## Ga5NPAs3 in Cm
PET-OMat-S+D3(BJ) (machine-learned potential) results
lowest optical phonon at the zone centre (negative if imaginary): 66.09 cm⁻¹

## CaY2Ag6 in P6/mmm, neutral H interstitial, 27-atom cell, from the pure elements
PBEsol results
defect formation energy: -0.18 eV

## Cr₂CuTe₄ in I4₁/amd, #141
r2SCAN+rVV10 results
density of states within about 0.4 eV of the Fermi level: 0.281 states/eV per atom
spin polarisation near the Fermi level: 27.64 %
largest spin moment on one atom: 3.214 μB
expt.: Cr2CuTe4 (spinel, Fd-3m): ordered moment 3.1118 μB (for Cr, 4.2 K, B site)

## Rh₃SiY₂ (101̄0) surface in P6₃/mmc, #194, film thickness 9.5 Å
PET-OMat-S (machine-learned potential) results
surface energy: 1.42 J/m2

## Rh3Ga in Pm-3m
PBEsol+DMFT results
largest lasting moment of a d shell in the paramagnet: 0.121 μB
largest instantaneous moment of a d shell: 1.257 μB
mass enhancement of the quasiparticles: 1.200

## NaMnCl3 in R-3, (10-11) surface, 16.2 Å film
PBEsol results
remark: doubtful: the result may have an error that comes from the set-up or the analysis
largest spin moment on one atom: 4.436 μB

## Al₂AuCa (001) surface in Cmcm, #63, film thickness 10.5 Å
HSE06 results
calculated band gap: 0.00 eV

## CsLaTe₂ (112̄0) surface in R3̄m, #166, film thickness 11.7 Å
HSEsol results
ionization energy: 4.52 eV

## chalcopyrite silver aluminum telluride
r2SCAN results
shear modulus (Hill average): 17.79 GPa
Young's modulus (Hill average): 47.44 GPa
elastic constant C11: 63.62 GPa
elastic constant C12: 38.57 GPa
elastic constant C13: 40.52 GPa
elastic constant C33: 60.11 GPa

## Se₆Sn₂Zr, Sb replacing Se (Sb_Se) in a sheet, 1-in-24 replacement
HSE06 results
substitution energy: 1.67 eV

## Ti2NiAu in P4mm, Pd substituting for Ni, 1 in 8
PBEsol results
substitution energy: -0.41 eV

## WMoS3Se, sheet
MS1 results
remark: doubtful
electron affinity: 3.90 eV

## Ga₃Mn₂ (100) surface in P4/m, #83, film thickness 9.0 Å
r2SCAN results
net moment: 1.35 μB/atom

## iron trigallide in P4₂/mnm, #136, Se replacing Ga (Se_Ga) (3-fold site), 1-in-24 replacement
r2SCAN results
remark: doubtful
net spin moment of the cell: 1 μB
largest spin moment on one atom: 0.662 μB

## Zn3In2Se6 in R3, Sb substituting for Se (site 1 of 4), 1 in 18
WC results
remark: doubtful: it includes the strain energy of another functional's geometry
substitution energy: 2.06 eV

## beta-GaSe in P63/mmc, Pt substituting for Ga, 1 in 16
HSE06+D3(BJ) results
remark: doubtful: a missing or small moment may come from starting with too little spin, or none
calculated widest gap near the Fermi level: 0.517 eV
calculated gap between filled and empty levels: 0.000 eV
net spin moment of the cell: 0.000 μB
largest spin moment on one atom: 0.000 μB
expt.: undoped GaSe (P63/mmc): band gap 2.0 eV